Compound  Symmetry  Theory  Remark  Result  measured
kosmochlor (NaCrSi2O6)  -  PBE0  -  G (polycrystalline average) 80.5 GPa; effective isotropic Young modulus Y 201 GPa; Poisson coefficient ν in the isotropic approximation 0.249; c11 226 GPa; c12 93.3 GPa; c13 59.6 GPa  -
AlB2-type CrB2  P6/mmm  r2SCANh, Reuss's bound, as under hydrostatic pressure  -  bulk modulus 211 GPa  bulk modulus = 240.2 GPa (single crystal, 300 K, rectangular parallelepiped resonance)
BaTe4O9  C2/c  HSEsol  -  cell parameter a 19.467 Å; lattice parameter b 4.490 Å; unit cell dimension c 23.011 Å; lattice angle β 113.07 °  -
B6 La1 Ni12  Cmc21, #36  revPBE+D3  -  cell parameter a 9.483 Å; lattice parameter b 7.309 Å; unit cell dimension c 10.913 Å  a = 9.598, b = 7.414, c = 11.075 Å (diffraction, on the paper's own axes)
cubic potassium cobalt fluoride  -  BLYP  -  cell volume per atom 14.3 Å3/atom  volume = 13.49 Å³/atom (diffraction)
C40 vanadium disilicide  P6422, #181  rev-vdW-DF2  -  longitudinal sound velocity 8.93 km s⁻¹; transverse elastic wave velocity 5.64 km s⁻¹; θ_D 791 K  longitudinal speed of sound = 8.757 km/s (ultrasonic), transverse speed of sound = 5.535 km/s (ultrasonic), Debye temperature = 665 K (calorimetric, low-temperature specific heat)
L12 uranium trialuminide  -  vdW-DF3-opt2  -  cell parameter a 4.257 Å  a = 4.29 Å (cP4)
sylvanite (AgAuTe4)  -  r2SCAN+rVV10, harmonic  the same as without the splitting, since it is a metal in r²SCAN+rVV10  maximum Gamma-point phonon wavenumber with the LO-TO correction 172 cm-1  -
CoP  Pnma  r2SCANh  -  E_form -0.40 eV atom⁻¹  formation enthalpy = -30 kcal/mol, or -0.65 eV/atom (orthorhombic, 298 K)
Li2 Mo1 O6 Te1  P21/c, #14  HSE06+D3  -  theoretical min. direct gap 4.33 eV  -
orthorhombic palladium diselenide  -  r2SCAN  -  cell volume per atom 23.1 Å3/atom  volume = 21.20 Å³/atom (diffraction)
Al (aluminum)  -  r2SCANh  -  G (polycrystalline average) 45.4 GPa; effective isotropic Young modulus Y 118 GPa; Poisson coefficient ν in the isotropic approximation 0.294; c11 153 GPa; c12 66.5 GPa; c13 66.5 GPa  shear modulus = 26.2 GPa (fcc), Young's modulus = 69 GPa (wire), Poisson's ratio = 0.33 (cast), C11 = 108 GPa (fcc, single crystal, 298 K), C12 = 62.6 GPa (single crystal, 293 K, ultrasonic)